DFT results

N (R-3c), +1.2% shear strain between [1-100] and [11-20] by evGW0@r²SCAN -> calculated minimum direct band gap 14.28 eV [experiment: N2 (Pa-3): optical gap = 8.5 eV (film, 6 K, VUV absorption)]
C₆H₆IP (#11), -0.8% uniaxial strain parallel to [010] by HSE06+D3 -> volume 13.9 Å³/atom
Li₂SiWO₆ (#146) by r2SCAN -> volume 9.7 Å³/atom
Zr₄CoN₅ (#87), spin-paired calculation by r2SCAN -> average DOS within approximately ±0.4 eV of the Fermi level 0.552 states/eV per atom, total energy with respect to the ferromagnetically initialised solution 1415 meV per Co atom
SnSi₄CGe₄ (#119), +2.25% shear deformation between [110] and [001] by MACE-MPA-0 (machine-learned potential) -> E_strain 0.840 meV/atom, shear stress component 0.594 GPa
Sr2TeSe2 (I4/mmm), at 4 GPa by PBEsol -> hole effective mass (harmonic mean over directions) 0.438 mₑ
Sn₄Ni₆Pd (#156) by MACE-MPA-0 (machine-learned potential) -> K_0 132 GPa
Au₃Ge (#59) by PET-MAD-S 1.6 (machine-learned potential) (remark: doubtful: it relaxed to a cell whose proportions differ from the given one's by over 8%) -> largest normal-mode wavenumber at the simulation cell's Brillouin-zone center 142.5 cm-1
AlMo₂Nb₃ (#123) by HSE06 -> K_0 200 GPa
Al₂Ga₂Sc₃N₇ (#160), +1.2% uniaxial strain parallel to [112̄0] by r2SCAN -> volume 10.0 Å³/atom
Ba3CoV2O9 (P-3m1), on the lattice of Ba3CoNb2O9 by r2SCAN -> average nearest-neighbor distance ⟨d_NN⟩ 2.102 Å, ⟨d_NN⟩ (V site, 6-fold coordination) 1.965 Å
Ni₇PdPtFe₃ (#25) by PBEsol -> volume 11.5 Å³/atom
Al₂Au₂Zn₂Sr (#166) by HSE06 (remark: without LO-TO splitting) -> highest-frequency Γ mode without LO–TO splitting 292 cm-1
AlCuTi₂ (#47), -1.5% biaxial strain parallel to (001) by EAM (force field) (remark: doubtful: it relaxed to a cell whose proportions differ from the given one's by over 8%) -> volume 16.0 Å³/atom
GaFe₃Mg₂ (#166) by MS-PBEl -> average DOS within approximately ±0.2 eV of the Fermi level 0.775 states/eV per atom, spin polarization P close to the Fermi level -51.03 %, max. atomic spin moment m_s 2.395 μ_B
Al₄Ga₄TeSe₇ (#156) by TASK -> hole effective mass (harmonic mean over directions) 0.287 mₑ
MgNiCe (#189) by r2SCAN -> theoretical density 6.105 g/cc, average nearest-neighbor distance ⟨d_NN⟩ 2.772 Å, cell length a 7.418 Å, c-axis lattice parameter 3.820 Å, ⟨d_NN⟩ (Mg site, 12-fold coordination) 3.057 Å
barium hexafluorozirconate (BaZrF₆) (#225), -2.25% biaxial strain parallel to (110) by PET-OMAD-S (machine-learned potential) -> volume 23.7 Å³/atom [experiment: unstrained BaZrF6 (Cmme): volume = 15.02 Å³/atom (293 K, diffraction)]
SnHgCu₂S₂Te₂ (#42) by PBEsol+D3(BJ) -> calculated band-gap energy 0.00 eV
Sn₂Pb₂STe₃ (#123) by PBEsol -> K_0 48 GPa
Hg₃MgS₄ (#160) by vdW-DF-cx -> calculated minimum direct band gap 0.191 eV
Pt₅GeP (#123) by MACE-MPA-0 (machine-learned potential) -> stiffness matrix element C44 27.92 GPa, Hill-averaged Poisson ratio 0.406, longitudinal wave velocity of the polycrystalline aggregate 3.973 km/s, isotropic aggregate V_S 1.577 km/s, elastic Debye temperature θ_D 213.1 K
cubic K2SnCl6 (Fm-3m) by PET-OMat-S (machine-learned potential) -> volume 30.0 Å³/atom [experiment: volume = 27.64 Å³/atom (diffraction)]
Ga4Al3Sb3As4 (Imm2) by HSE12 -> calculated band-gap energy 1.27 eV